Simulation summary

BrSbSr2 (No. 123) by r2SCAN -> lattice constant a 4.723 Å, c 6.465 Å, D_calc 4.340 g cm⁻³, average nearest-neighbor distance ⟨dNN⟩ 3.232 Å
F7KY2 (No. 65) by r2SCAN -> lattice constant a 7.002 Å, cell parameter along the b axis 11.18 Å, c 4.328 Å, D_calc 3.431 g cm⁻³, average nearest-neighbor distance ⟨dNN⟩ 2.288 Å, mean bond length at the Y site for 7-fold coordination 2.219 Å
Cr2S3Se (P3m1), at 8 GPa by r2SCAN+D3(BJ) -> lattice constant a 3.026 Å, c 11.29 Å, D_calc 5.179 g cm⁻³, average nearest-neighbor distance ⟨dNN⟩ 2.273 Å, smallest first-neighbour distance of chromium 2.245 Å, largest Cr–ligand distance in the first coordination shell 2.370 Å
Cu3Rh2 (No. 166), ε_biax = +1% in the (0001) plane by r2SCAN -> lattice constant a 2.657 Å, c 31.23 Å, D_calc 10.35 g cm⁻³, average nearest-neighbor distance ⟨dNN⟩ 2.554 Å, smallest first-neighbour distance of rhodium 2.623 Å, largest Rh–ligand distance in the first coordination shell 2.669 Å
F4Fe (No. 65) by r2SCAN+rVV10 (remark: not the ground state; doubtful: two programs disagree under rVV10) -> lattice constant a 6.073 Å, cell parameter along the b axis 6.602 Å
AlB5N6 (No. 156) by r2SCAN -> lattice constant a 2.645 Å, c 13.14 Å, D_calc 3.442 g cm⁻³, average nearest-neighbor distance ⟨dNN⟩ 1.576 Å, smallest first-neighbour distance of nitrogen 1.529 Å, largest N–ligand distance in the first coordination shell 1.618 Å
Bi4Rh4SSe3 (No. 146) by r2SCAN -> lattice constant a 8.890 Å, c 10.97 Å, D_calc 10.06 g cm⁻³, average nearest-neighbor distance ⟨dNN⟩ 2.577 Å, smallest first-neighbour distance of selenium 2.545 Å, largest Se–ligand distance in the first coordination shell 2.742 Å
MoS6W2 (No. 8) by r2SCAN+D3(BJ) -> lattice constant a 12.49 Å, cell parameter along the b axis 3.170 Å, c 9.580 Å, D_calc 6.751 g cm⁻³, average nearest-neighbor distance ⟨dNN⟩ 2.400 Å, conventional-cell β 121.7 deg
YRu2GeAs (I4mm) by r2SCAN -> lattice constant a 4.203 Å, c 9.907 Å, D_calc 8.325 g cm⁻³, average nearest-neighbor distance ⟨dNN⟩ 2.579 Å
AuSn (No. 11) by r2SCAN -> lattice constant a 4.295 Å, cell parameter along the b axis 3.762 Å, c 5.620 Å, D_calc 11.86 g cm⁻³, average nearest-neighbor distance ⟨dNN⟩ 2.811 Å, conventional-cell β 103.2 deg; vs observed: AuSn (NiAs type, P63/mmc): density = 11.6 g/cm³
As4BeGe2Zn (No. 82), [110] axis strained uniaxially by +1% by HSE06 -> lattice constant a 5.566 Å, c 11.02 Å, D_calc 5.053 g cm⁻³, average nearest-neighbor distance ⟨dNN⟩ 2.341 Å, smallest first-neighbour distance of arsenic 2.276 Å, largest As–ligand distance in the first coordination shell 2.459 Å
AsPtSr (No. 194) by r2SCAN -> lattice constant a 4.261 Å, c 9.048 Å, D_calc 8.348 g cm⁻³, average nearest-neighbor distance ⟨dNN⟩ 2.754 Å; vs observed: a = 4.244, c = 8.989 Å (powder X-ray diffraction)
CdIn2O6Sn (No. 146), [1-100] axis strained uniaxially by -1.5% by r2SCAN -> lattice constant a 5.463 Å, c 14.69 Å, D_calc 7.228 g cm⁻³, average nearest-neighbor distance ⟨dNN⟩ 2.098 Å, smallest first-neighbour distance of cadmium 2.198 Å, largest Cd–ligand distance in the first coordination shell 2.490 Å
Ag2MgSiTe4 (No. 121) by HSE06 -> lattice constant a 6.292 Å, c 12.70 Å, D_calc 5.143 g cm⁻³, average nearest-neighbor distance ⟨dNN⟩ 2.634 Å, smallest first-neighbour distance of silver 2.788 Å, largest Ag–ligand distance in the first coordination shell 2.788 Å
Ga2NiRh3 (No. 164) by r2SCAN -> lattice constant a 4.206 Å, c 5.152 Å, D_calc 10.66 g cm⁻³, average nearest-neighbor distance ⟨dNN⟩ 2.541 Å, smallest first-neighbour distance of nickel 2.576 Å, largest Ni–ligand distance in the first coordination shell 2.935 Å
O2S (No. 1) by HSE06+D3 (remark: doubtful: two programs disagree under rVV10) -> lattice constant a 4.067 Å, cell parameter along the b axis 5.093 Å
BrSbSe (No. 160) by rev-vdW-DF2 -> lattice constant a 4.031 Å, c 19.39 Å, D_calc 5.122 g cm⁻³, average nearest-neighbor distance ⟨dNN⟩ 2.873 Å; vs observed: BrSbSe (Pnma): density = 5.57 g/cm³ (298 K, X-ray)
OsSi4P4 (P1), +1.5% uniaxial strain along [010] by r2SCAN -> lattice constant a 4.953 Å, cell parameter along the b axis 5.722 Å, c 6.181 Å, D_calc 4.623 g cm⁻³, average nearest-neighbor distance ⟨dNN⟩ 2.278 Å, smallest first-neighbour distance of phosphorus 2.232 Å
Pd3Se2 (No. 155) by r2SCAN -> lattice constant a 6.459 Å, c 7.846 Å, D_calc 8.386 g cm⁻³, average nearest-neighbor distance ⟨dNN⟩ 2.544 Å, mean bond length at the Se site for 6-fold coordination 2.553 Å
cubic perovskite Cl3CsMg (No. 221) by r2SCAN -> lattice constant a 5.078 Å, D_calc 3.341 g cm⁻³, average nearest-neighbor distance ⟨dNN⟩ 2.750 Å, smallest first-neighbour distance of magnesium 2.539 Å, largest Mg–ligand distance in the first coordination shell 2.539 Å; vs observed: Cl3CsMg (hexagonal, CsNiCl3 type, P63/mmc): density = 3.09 g/cm³ (single crystal, X-ray density)
Ba2LaTaO6 (R-3), -1% biaxial strain in the (0001) plane by r2SCAN -> lattice constant a 6.095 Å, c 14.97 Å, D_calc 7.142 g cm⁻³, average nearest-neighbor distance ⟨dNN⟩ 2.175 Å, smallest first-neighbour distance of oxygen 1.997 Å, largest O–ligand distance in the first coordination shell 1.997 Å
Sc3CoIn2 (P4/mmm), +1.2% biaxial strain in the (110) plane by PBEsol -> lattice constant a 3.205 Å, c 11.44 Å, D_calc 5.985 g cm⁻³, average nearest-neighbor distance ⟨dNN⟩ 2.877 Å, smallest first-neighbour distance of cobalt 2.692 Å, largest Co–ligand distance in the first coordination shell 2.732 Å
Al3As2P (No. 119), external pressure of 3 GPa by r2SCAN -> lattice constant a 3.922 Å, c 16.61 Å, D_calc 3.402 g cm⁻³, average nearest-neighbor distance ⟨dNN⟩ 2.391 Å, smallest first-neighbour distance of phosphorus 2.364 Å, largest P–ligand distance in the first coordination shell 2.364 Å
AlBGa4N6 (No. 146) by r2SCAN -> lattice constant a 5.314 Å, c 14.96 Å, D_calc 5.456 g cm⁻³, average nearest-neighbor distance ⟨dNN⟩ 1.781 Å, smallest first-neighbour distance of boron 1.645 Å, largest B–ligand distance in the first coordination shell 1.661 Å
FeNO2F6 (Cmmm), at 6 GPa by r2SCAN+D3(BJ) -> lattice constant a 6.053 Å, cell parameter along the b axis 6.490 Å, c 5.210 Å, D_calc 3.502 g cm⁻³, average nearest-neighbor distance ⟨dNN⟩ 1.551 Å, Fe-site bond length averaged over the 6 nearest neighbours 1.740 Å
ordered Ba0.8Ca0.2Te (No. 139), ε_biax = +0.8% in the (110) plane by HSE06 -> lattice constant a 4.928 Å, c 34.80 Å, D_calc 4.823 g cm⁻³, average nearest-neighbor distance ⟨dNN⟩ 3.387 Å, smallest first-neighbour distance of tellurium 3.283 Å, largest Te–ligand distance in the first coordination shell 3.613 Å
Ba2InNSr (No. 123) by r2SCAN (remark: doubtful: two programs disagree under PBEsol) -> lattice constant a 5.628 Å
CuGeTi2 (No. 123), ε_biax = -1% in the (001) plane by r2SCAN -> lattice constant a 3.900 Å, c 3.835 Å, D_calc 6.602 g cm⁻³, average nearest-neighbor distance ⟨dNN⟩ 2.735 Å, smallest first-neighbour distance of titanium 2.735 Å, largest Ti–ligand distance in the first coordination shell 2.758 Å
GeSiSn (No. 12), ε_biax = -1.6% in the (100) plane by r2SCAN -> lattice constant a 13.81 Å, cell parameter along the b axis 4.080 Å, c 5.818 Å, D_calc 4.887 g cm⁻³, average nearest-neighbor distance ⟨dNN⟩ 2.460 Å, smallest first-neighbour distance of tin 2.591 Å
CuGeSc (No. 189) by r2SCAN -> lattice constant a 6.499 Å, c 3.961 Å, D_calc 6.228 g cm⁻³, average nearest-neighbor distance ⟨dNN⟩ 2.600 Å; vs observed: a = 6.518 Å (Guinier powder X-ray diffraction)
Au2KPSe4 (No. 23), external pressure of 1.5 GPa by HSE06 -> lattice constant a 6.426 Å, cell parameter along the b axis 8.051 Å, c 8.367 Å, D_calc 5.983 g cm⁻³, average nearest-neighbor distance ⟨dNN⟩ 2.428 Å
CaO6PbS (No. 149) by r2SCAN -> lattice constant a 5.135 Å, c 4.879 Å, D_calc 5.593 g cm⁻³, average nearest-neighbor distance ⟨dNN⟩ 1.819 Å